Simulation summary

Task: estimate the WC result for Hf6CNO (P312) (remark: doubtful: it includes the strain energy of another functional's geometry).
Answer: alloy formation enthalpy from the P-31m parent compounds Hf6N2O and Hf6C2O -2.244 meV per atom

Q: What does MN12-SX give for MgHgSe2 (P3m1)?
A: The calculated E_g is 0.95 eV.

Q: What does PBEsol give for Fe3InSn2 (P6/mmm) (remark: not the ground state)?
A: The net magnetic moment μ is 0.85 μB/atom.

Q: What does rVV10 give for ScHBrI (P6_3mc)?
A: The calculated minimum vertical band gap is 2.368 eV.

Q: What does r2SCAN give for NiWF6 (R-3)?
A: The E_form is -2.47 eV atom⁻¹.

Task: estimate the DD-r2SCANH result for LiCuTe (F-43m).
Answer: calculated E_g 2.15 eV

Task: estimate the HSE06+D3(BJ) result for niobium disulfide (NbS2) (R-3m) (-1.5% equibiaxial strain in (0001), other strain components zero).
Answer: lowest zone-center optical phonon frequency (negative if imaginary) 245.0 cm^-1

Q: What does HSEsol give for omega-zirconium (P6/mmm)?
A: The lowest zone-center optical phonon frequency (negative if imaginary) is 108.8 cm^-1.

Q: What does PBEsol give for ScAl3Ga2N6 (P3m1)?
A: The Debye temperature derived from elastic moduli is 668.1 K.

Task: estimate the r2SCAN0 result for PNO (I212121).
Answer: calculated E_g 7.90 eV

Task: estimate the HSE06+D3 result for Ga2TeSe (R3m).
Answer: calculated E_g 1.36 eV
Experimentally, GaTe0.5Se0.5 (alloy, monoclinic, C2/m) has a band gap of 1.8 eV (nanostructure, photoluminescence).

Q: What does LDA give for TiWN (Imma)?
A: The D(E) averaged from about 0.2 eV below to about 0.2 eV above E_F is 0.493 states/eV per atom.

Q: What does optB86b-vdW give for Cd2Mg5Te7 (R3m) (remark: doubtful: it includes the strain energy of another functional's geometry)?
A: The E_form is -0.73 eV atom⁻¹.

Task: estimate the PBEsol result for Ti4TaAg3 (P4/mmm).
Answer: E_form 0.03 eV atom⁻¹

Task: estimate the WC result for KRb3Pt2H4 (P-4m2).
Answer: E_form -0.36 eV atom⁻¹

Task: estimate the r2SCAN result for Mg2CuPt3Zn6 (Imm2).
Answer: theoretical density 9.552 g/cm3, mean nearest-neighbor separation 2.585 angstrom, unit-cell edge length a 5.038 angstrom, lattice constant b 8.551 angstrom, c lattice constant 8.794 angstrom and avg. distance from Pt to its 6 NNs 2.585 angstrom

Q: What does PET-OMat-S+D3(BJ) (machine-learned potential) give for Bi3ScS3Te3 (Pm)?
A: The lowest zone-center optical phonon frequency (negative if imaginary) is 40.54 cm^-1.

Q: What does optB86b-vdW give for L10 NiPt (P4/mmm)?
A: The cell volume per atom is 13.1 Å³ per atom.

Q: What does PBEsol give for CSi9 (I-4)?
A: The electron effective mass is 0.26 mₑ.

Q: What does AM05 give for LaTi2Zn (P4/mmm)?
A: The E_form is 0.10 eV atom⁻¹.

Task: estimate the MACE-MPA-0 (machine-learned potential) result for Z phase (TaCrN) ((100) biaxial strain, ε = +0.5%).
Answer: strain-induced change in total energy 0.740 meV per atom and mean biaxial stress (tension positive) 2.129 GPa

Task: estimate the PBEsol result for SrCa4O5 (C2/m) (+1.6% equibiaxial strain in (001), other strain components zero).
Answer: lowest zone-center optical phonon frequency (negative if imaginary) 125.2 cm^-1, ε_∞ (isotropic average) 3.853 and mean long-wavelength refractive index 1.963

Q: What does M05-2X give for GaAl3PAs3 (Amm2) (+3% equibiaxial strain in (001), other strain components zero)?
A: The calculated minimum vertical band gap is 3.789 eV.

Task: estimate the PBEsol result for MgZnGeSiP4 (I-4).
Answer: electron effective mass 0.45 mₑ

Task: estimate the r2SCAN result for Ga2Al3N5 (I4/mmm) (at 2 gigapascals) (remark: without LO-TO splitting).
Answer: ω_max(Γ) 807 cm^-1

Task: estimate the LDA result for Rh3Zn (P63/mmc).
Answer: D(E) averaged from about 0.2 eV below to about 0.2 eV above E_F 1.308 states/eV per atom

Task: estimate the SevenNet-l3i5 (machine-learned potential) result for Ca3CuSn2 (P4/mmm).
Answer: second-order elastic constant C44 12.90 GPa, ν_H 0.361, longitudinal acoustic velocity (polycrystalline average) 3.468 km s⁻¹, transverse acoustic velocity v_T in polycrystalline form 1.618 km s⁻¹ and Debye temperature derived from elastic moduli 181.9 K

Q: What does PBEsol give for CaMgAgY (F-43m) (uniaxial ε_[110] = +3.6%, ε_⊥ = 0)?
A: The D(E) averaged from about 0.2 eV below to about 0.2 eV above E_F is 0.767 states/eV per atom, the mean magnitude of the group velocity on the Fermi surface is 4.019 10⁵ m/s, the strain-induced change in total energy is 7.541 meV per atom and the axial stress under uniaxial loading (tensile positive) is 2.533 GPa.

Q: What does TASK give for CaInCl3 (Cmcm)?
A: The harmonic average of the effective mass of holes over crystal directions is 1.785 mₑ.

Q: What does HSEsol give for Au5Pt (P4/mmm)?
A: The cell volume per atom is 16.6 Å³ per atom.

Task: estimate the PBEsol result for RbKAgP (P21/m).
Answer: cell volume per atom 28.8 Å³ per atom

Task: estimate the HSE06 result for Sn5S2Se2Te (R3m) ((10-10) biaxial strain, ε = +2.4%) (remark: doubtful: the cells may differ in a second way, such as a distortion that only some of them made, so their differences needn't come from the stated change).
Answer: calculated minimum vertical band gap 0.332 eV and strain-induced change in total energy 5.075 meV per atom